| formula | space group | case | theory | remark | result | experiment |
|---|---|---|---|---|---|---|
| ZrTiZnN | Cmcm | - | DFT (r2SCAN) | - | atomic volume 13.9 Å³ per atom | - |
| V₈N | P4₂/mnm | - | DFT (r2SCAN) | - | G 66 GPa; Young modulus 180 GPa | - |
| MgTiN2 | R-3m | - | SCAN | - | ρ 4.29 g/cm3 | - |
| YAgHg₂F₈ | I422 | - | DFT (r2SCAN) | - | B0 67 GPa | - |
| thortveitite-type Mg2As2O7 | C2/m | - | DFT (r2SCAN) | - | atomic volume 11.8 Å³ per atom | volume 11.77 Å³/atom (diffraction) |
| Fe₅Ni₂ | C2/m | double counting: fixed, bands: r2scan, kelvin: 600 | r²SCAN+DMFT at 600 K with a fixed double counting, paramagnetic | - | DMFT bandgap Eg in the PM phase 0.0 eV; largest dynamically screened local magnetic moment along a single axis in the paramagnetic phase (DMFT) 1.99 μB; largest unscreened (instantaneous) local moment along one axis within DMFT 2.45 μB | - |
| Nd2Fe15Al2 | R-3m | (10-11) surface | DFT (r2SCAN) | - | work function Φ 3.57 eV | - |
| Li₂MnO₂ | P-3m1 | - | r²SCAN+U | - | B0 115 GPa | - |
| Mg₃FeO₄ | C2/m | - | r²SCAN+U | - | ΔEf -2.63 eV per atom | - |
| (31-1)-oriented Cd₂Si₂Sb₃P surface | C2 | - | DFT (r2SCAN) | may be polar | surface energy 0.59 J m-2 | - |
| NaCdVO₄ | Cmcm | - | DFT (r2SCAN) | - | ΔEf -2.20 eV per atom | - |
| (102)-oriented Sr₂TeF₂ surface | I4/mmm | - | DFT (r2SCAN) | - | surface energy 0.56 J m-2 | - |
| SrWN₃ | P2₁/c | - | G₀W₀@r²SCAN | - | calculated difference between the direct and fundamental G0W0 band gaps without excitonic effects 0.15 eV | - |
| Nb3MoO6 | P1 | - | r²SCAN+U | - | B0 221 GPa | - |
| C₂₀H₁₉O₄NS | P1 | - | r²SCAN+D4 | - | B0 11 GPa | - |
| K₂SnAs₂Se₆ | P-3 | - | r²SCAN+rVV10 | - | magnetic moment per atom 0.00 μB per atom | - |
| Ti5S2 | C2/c | - | PBEsol+DMFT at 600 K with a fixed double counting, paramagnetic | - | DMFT bandgap Eg in the PM phase 0.0 eV; mass renormalisation factor within DMFT 1.22; Sommerfeld parameter γ per f.u. in dynamical mean-field theory (DMFT) 18.5 mJ/(mol K²); largest unscreened (instantaneous) local moment along one axis within DMFT 1.66 μB; largest dynamically screened local magnetic moment along a single axis in the paramagnetic phase (DMFT) 0.17 μB | - |
| KBiO₂ | C2/c | - | DFT (r2SCAN) | - | atomic volume 19.1 Å³ per atom | volume 18.92 Å³/atom (diffraction) |
| Rb₂AgVS₄ | Fddd | - | derived from G₀W₀@HSE06 | - | band gap increase from HSE06 to G0W0 0.57 eV | - |
| Mg2MnGa3 | Cmcm | (111) surface | DFT (r2SCAN) | - | surface energy 0.94 J m-2 | - |
| BaNiN | Pnma | - | DFT (r2SCAN) | - | ΔEf -0.59 eV per atom | - |
| LiPtZn₃ | Cmcm | - | DFT (r2SCAN) | - | ΔEf -0.47 eV per atom | - |
| BeIn2Te4 | I-4 | (110) surface | r²SCAN+rVV10 | may be polar | surface energy 0.55 J m-2 | - |
| CaSiTeO6 | P312 | (10-11) surface | DFT (r2SCAN) | may be polar | surface energy 1.21 J m-2 | - |
| Tc₂FeAl₃ | Pmmm | - | revTPSS | - | atomic volume 13.4 Å³ per atom | - |
| Mn₃Sb₅O₉I₃ | P-1 | - | r²SCAN+U+rVV10 | - | ΔEf -1.47 eV per atom | - |
| half-Heusler MgAgSb | - | temperature: 800 | PET-MAD | - | spread in axial thermal expansivity (largest minus smallest) from 300 to 800 K, by molecular dynamics with a foundation-model potential 0.0 ppm/K | - |
| TiNb₂C₃ | P-3m1 | - | DFT (r2SCAN) | - | G 211 GPa; Young modulus 511 GPa | - |
| LaMoO₃ | Pnma | - | the RPA on the spins' coupling (on r²SCAN+U's orbitals) | - | FM stabilisation energy in the random-phase approximation (RPA) -134 meV per magnetic atom; exchange coupling J through a single anion (RPA) -22.4 meV | - |
| jacobsite (MnFe₂O₄) | - | - | r²SCAN+U | - | magnetic moment per atom 0.71 μB per atom | saturation moment per atom 0.657 μB (spinel) |
| Co3Pd | P63/mmc | - | PBEsol+DMFT at 600 K with a fixed double counting, paramagnetic | - | DMFT bandgap Eg in the PM phase 0.0 eV; mass renormalisation factor within DMFT 2.78; Sommerfeld parameter γ per f.u. in dynamical mean-field theory (DMFT) 99.8 mJ/(mol K²); largest unscreened (instantaneous) local moment along one axis within DMFT 1.72 μB; largest dynamically screened local magnetic moment along a single axis in the paramagnetic phase (DMFT) 1.10 μB | - |
| Ca₆ZrO₈ | Fm-3m | - | r²SCAN+rVV10 | - | G 75 GPa; Young modulus 184 GPa | - |